{"compound": "Cd4Co6B", "space_group": "P6_3/mmc", "method": "DFT-PBE", "mean atomic volume [Å³ per atom]": 15}
{"compound": "Cr2RbKO3", "space_group": "R-3m", "system": "at 3 GPa", "method": "DFT (LDA)", "mean atomic volume [Å³ per atom]": 19}
{"compound": "NiCo2RuSi8", "space_group": "C2/m", "system": "+0.5% biaxial strain in the (010) plane", "method": "revPBE", "mean atomic volume [Å³ per atom]": 14}
{"compound": "In2Zn2S5", "space_group": "P-3m1", "method": "PET-OMat-S+D3(BJ) (machine-learned potential)", "mean atomic volume [Å³ per atom]": 19, "lab value": "In2Zn2S5 (R3m): volume = 22.00 Å³/atom (diffraction)"}
{"compound": "CSi11", "space_group": "C2", "method": "r²SCAN+rVV10", "mean atomic volume [Å³ per atom]": 18}
{"compound": "W4S5Se3", "space_group": "P1", "method": "PET-OMat-S+D3(BJ) (machine-learned potential)", "mean atomic volume [Å³ per atom]": 19}
{"compound": "Al4AsSb3", "space_group": "Cmmm", "method": "DFT (LDA)", "mean atomic volume [Å³ per atom]": 20}
{"compound": "Ba3ZrHf2O9", "space_group": "P4/mmm", "method": "DFT (LDA)", "mean atomic volume [Å³ per atom]": 14}
{"compound": "Pb2HfTiS6", "space_group": "Pmm2", "system": "at 2 GPa", "method": "DFT-PBE", "mean atomic volume [Å³ per atom]": 24}
{"compound": "MgMnTi2O6", "space_group": "R3", "method": "PBE+U", "mean atomic volume [Å³ per atom]": 11}
{"compound": "In2Sc2YN5", "space_group": "Imm2", "method": "MACE-MPA-0 (machine-learned potential)", "mean atomic volume [Å³ per atom]": 13}
{"compound": "VCu2MgO4", "space_group": "P-6m2", "method": "PET-OMAD-S (machine-learned potential)", "mean atomic volume [Å³ per atom]": 11}